DFT results

- Co$_{3}$Ni$_{2}$Y (P6/mmm), all spins aligned parallel: SOGGA volume 13 Å³ per atom
- CoCuNb (P6$_{3}$/mmc): DFT (PBEsol) volume 13 Å³ per atom
- CoGeLa (P4/nmm): SevenNet-l3i5 (machine-learned potential) volume 21 Å³ per atom; vs observed: volume 20.60 Å³/atom (diffraction)
- CoNi$_{2}$Pd (P4/mmm), +2% equibiaxial strain in (001): MACE-MPA-0 (machine-learned potential) volume 12 Å³ per atom
- Pt7Sn (Fm-3m): OFR2 volume 16 Å³ per atom
- Ba$_{3}$SnTe$_{4}$ (Pmm2): r2SCAN meta-GGA volume 42 Å³ per atom
- AlNiSn (F-43m): r2SCAN meta-GGA volume 17 Å³ per atom
- AlAs$_{2}$Sb (P3m1): MACE-MPA-0 (machine-learned potential) volume 32 Å³ per atom
- C$_{8}$H$_{12}$O$_{4}$ (P-1), under 4 GPa: r²SCAN+D3(BJ) volume 7 Å³ per atom; vs observed: C8H12O4 (P-1) at ambient pressure: volume 8.83 Å³/atom (296 K, diffraction)
- K4Na2SbBi (P-6m2): r2SCAN meta-GGA volume 38 Å³ per atom
- Ni$_{8}$RhV$_{2}$ (C2/m): r2SCAN meta-GGA volume 11 Å³ per atom
- C2H12N12O4 (C2/c), at 4 GPa: PET-MAD-S 1.6+D3(BJ) (machine-learned potential) volume 8 Å³ per atom; vs observed: C2H12N12O4 (C2/c) at ambient pressure: volume 9.21 Å³/atom (173 K, diffraction)
- KMgBiF6 (P312), at 3 GPa: rSCAN volume 16 Å³ per atom
- Bi$_{4}$Cu$_{3}$La$_{3}$ (I-43d), -1% axial strain in the [110] direction: PET-OMAD-S (machine-learned potential) volume 25 Å³ per atom
- AuInNi$_{2}$ (P4/mmm), -0.75% equibiaxial strain in (100): DFT (PBEsol) volume 14 Å³ per atom
- Al$_{3}$Cu$_{3}$Ru (R3m): DFT-LDA volume 13 Å³ per atom
- Au$_{2}$Cu (Cmcm), +2% equibiaxial strain in (001): r2SCAN meta-GGA volume 16 Å³ per atom
- Ni4CuAgIn6 (P2/m), +1.6% uniaxial strain along [100]: DFT (PBEsol) volume 18 Å³ per atom
- simple hexagonal Si: rSCAN volume 15 Å³ per atom; vs observed: Si (Fd-3m): volume 20.02 Å³/atom (300 K, diffraction)
- TaIrCo4 (F-43m), +0.75% biaxial strain in the (001) plane: DFT (PBEsol) volume 12 Å³ per atom
- IrPd$_{3}$Y$_{2}$ (R-3m): MACE-MPA-0 (machine-learned potential) volume 19 Å³ per atom
- MnPd3 (P63/mmc): HSE06 hybrid DFT volume 15 Å³ per atom; vs observed: MnPd3 (I4/mmm): volume 14.83 Å³/atom (diffraction)
- Al$_{2}$LaY (P4/mmm): MS0 volume 25 Å³ per atom
- B$_{4}$CaNb (P6/mmm): HSE06 hybrid DFT volume 10 Å³ per atom